Calculated properties

Formula, Symmetry, measured, Method, Result
(10-11) hexagonal Rh3Sn2Ge surface, "P-62m, hexagonal", -, DFT-r2SCAN, surface energy 1.44 J/m2
monoclinic HoRhO3, "P2_1/m, monoclinic", -, r2SCAN+U, bulk modulus 164 GPa
tetragonal Co2Fe5S8, "P-42m, tetragonal", -, DFT-r2SCAN, shear modulus 23 GPa; Young's modulus 59 GPa
Ca2SnO4, Pbca, "Ca2SnO4 (orthorhombic Pb2PtO4-type, Pbam): bulk modulus = 125 GPa (300 K, high-pressure synchrotron powder XRD)", DFT-r2SCAN, bulk modulus 133 GPa
orthorhombic Hf2Ti2V2O13, "Cmm2, orthorhombic", -, DFT-r2SCAN, net moment 0.00 μB/atom
(0001) rhombohedral Nb2In2CS2 surface, "R-3m, rhombohedral", -, r2SCAN+rVV10, surface energy 0.38 J/m2
tetragonal MgNi4H4, "I4/m, tetragonal", -, DFT-PBEsol, energy of formation -0.20 eV/atom
orthorhombic YTh3In2, "Fmm2, orthorhombic", -, DFT-r2SCAN, "mean linear thermal expansion at 300 K in the full quasi-harmonic approximation by r2SCAN 12.5 10⁻⁶/K; share of the positive part of the expansion at 300 K that modes with a negative Grüneisen parameter cancel, by r2SCAN 0.00 %; mismatch between 8 × 10⁻⁶/K and the mean linear thermal expansion from 300 to 1000 K by r2SCAN 4.3 10⁻⁶/K"